B3N2P in I-4m2 by GFN1-xTB (tight binding) → elastic tensor component C33 535.3 GPa, elastic tensor component C44 264.2 GPa, Poisson's ratio νH in the Hill approximation 0.173, calculated Vickers hardness (empirical relation) 34.92 GPa, polycrystalline longitudinal elastic wave velocity vl 13.43 km s⁻¹, vt (polycrystal) 8.442 km s⁻¹
α-scandium, pressurized to 4.5 GPa by PBE → ρλ perpendicular to the c-axis 13.20 10⁻¹⁶ Ω m², ρλ along the c-axis 4.921 10⁻¹⁶ Ω m²
CaCu5-type YCu5 in P6/mmm by r2SCAN → density of states within about 0.2 eV of the Fermi energy 0.481 states/eV per atom
HfNbN2 in P-6m2 by r2SCAN → lowest zone-center optical phonon frequency (negative if imaginary) 135.2 cm^-1, phonon resistivity ρph perpendicular to c at T = 300 K 48.74 micro-ohm cm, phonon resistivity ρph parallel to c at T = 300 K 22.17 micro-ohm cm, λep 0.592, average distance an electron travels between collisions at 300 K 4.402 nm
ordered Ga0.5Al0.5N in R-3m, with the lattice vectors of ScAlN2 by PBEsol → ⟨dNN⟩ 2.123 Å, average nearest-neighbor distance at the 6-coordinate Ga site 2.167 Å
GaBP2 in P3m1, -1% biaxial strain in the (0001) plane by SevenNet-l3i5 (machine-learned potential) → V/N 16 A^3/atom
zinc-blende ZnSe, -2% strain applied along the [111] axis by r2SCAN → V/N 22 A^3/atom [experiment: unstrained ZnSe (F-43m): volume = 22.76 Å³/atom (diffraction)]
lithium niobite in P63/mmc by r2SCAN → electron effective mass m* 1.58 m_0
WMoCSi in P3m1 by PBEsol → incompressibility 287 GPa
L10 NbIr by LDA → incompressibility 295 GPa [experiment: bulk modulus = 301 GPa (CuAu type)]
Mo3NbN4 in P4/mmm by PW91 → density of states within about 0.2 eV of the Fermi energy 0.693 states/eV per atom
hcp zinc metal, +2.4% strain applied along the [11-20] axis by PBEsol → bulk resistivity at room temperature 6 micro-ohm cm [experiment: unstrained Zn (hcp, P63/mmc): resistivity = 5.92 μΩ cm (293 K)]